First-principles data

Au4Si3Sb in I4/mmm | r2SCAN | DOS near E_F (about ±0.2 eV): 0.395 states/eV per atom
alpha-F₂Kr in No. 139, at 1 GPa | SevenNet-l3i5+D3(BJ) (machine-learned potential) (remark: without LO-TO splitting) | highest Γ-point phonon frequency: 479 cm⁻¹
Tl2TeS4 in C2/m | r²SCAN+D3(BJ) | average nearest-neighbor distance at the 4-coordinate Tl site: 2.578 Å
orthorhombic PbPt₆Ta in No. 38, -1% biaxial strain in the (100) plane | PET-MAD-S 1.6 (machine-learned potential) | volume: 16.4 Å³/atom
monoclinic Nb₄S₅Se₃ in No. 8, Cm order with 50% unlike pairs | rVV10 | calculated VBM–CBM gap: 0.00 eV
monoclinic HfK₂Li₂Te₄ in No. 12 | PBEsol (remark: doubtful) | hole eff. mass (directional harmonic avg.): 0.306 m₀
monoclinic C₂₄H₂₀O₄ in No. 14 | r²SCAN+D3(BJ) (remark: doubtful: two programs disagree under rVV10) | unit cell dimension a: 11.99 Å | lattice parameter b: 4.924 Å [expt.: a = 9.172, b = 6.048, c = 9.545 Å (290 K, synchrotron powder XRD, on the paper's own axes)]
AuSi4Sb2 in C2/m, -1% biaxial strain in the (001) plane | HSE06 | volume: 21.2 Å³/atom
rhombohedral C₂GaInSc₄ in No. 166 | PET-MAD-S 1.6 (machine-learned potential) | volume: 17.8 Å³/atom
tetragonal Cu₂Ge₄VZr in No. 99 | PBEsol | unit cell dimension a: 3.675 Å | cell parameter along the c axis: 8.825 Å | ρ_calc: 7.797 g/cm³ | avg. NN distance r_NN: 2.544 Å
orthorhombic Al₃As₂GaPSb in No. 44, Imm2 order with 100% unlike pairs | PET-MAD-S 1.6+D3(BJ) (machine-learned potential) | volume: 23.4 Å³/atom
ZrW2MoSi4 in C2/m | rMS-RPBEl (remark: doubtful: it includes the strain energy of another functional's geometry) | E_form: 0.01 eV atom⁻¹
orthorhombic Fe₂PdPt in No. 47 | N12 | magnetic moment: 1.57 μ_B/atom
trigonal Al₂B₂NP₃ in No. 156, +1% uniaxial strain along [11-20] | PBEsol | DOS near E_F (about ±0.2 eV): 0.127 states/eV per atom | ΔE vs. the undeformed cell: 0.784 meV/atom | uniaxial normal stress (compression negative): 1.839 GPa
monoclinic Ga₂GeIn₂O₈ in No. 12, -1% biaxial strain in the (001) plane | HSE06@PBE | calculated direct band gap: 3.405 eV
rhombohedral Cd₂Hg₃S₅ in No. 160 | HSE06 | volume: 25.9 Å³/atom
cubic Ca₃O₄Pb in No. 221 | SCAN+rVV10 | average electron effective mass: 0.72 m₀
tetragonal CsNaP₂Zn₂ in No. 99 | MACE-MPA-0 (machine-learned potential) | elastic stiffness c44: 4.54 GPa | ν_VRH: 0.339
orthorhombic AlHf₂N₅TiW in No. 44, +2% uniaxial strain along [010], other dimensions held | WC | DOS near E_F (about ±0.2 eV): 0.376 states/eV per atom
cubic InMgNiRh in No. 216 | HSE06 | volume: 15.0 Å³/atom
Mg6STeSe4 in C2/m | revTPSS (remark: doubtful: it includes the strain energy of another functional's geometry) | E_form: -1.30 eV atom⁻¹
beta-Ni₂O₇P₂ | HSE06 | largest local magnetic moment (spin contribution): 1.777 μB
rhombohedral AsCl₃ in No. 148 | r²SCAN+D3(BJ) | volume: 29.9 Å³/atom
hexagonal AuGaHf in No. 189, on the lattice of HfRhGa | HSE06 | DOS near E_F (about ±0.2 eV): 0.350 states/eV per atom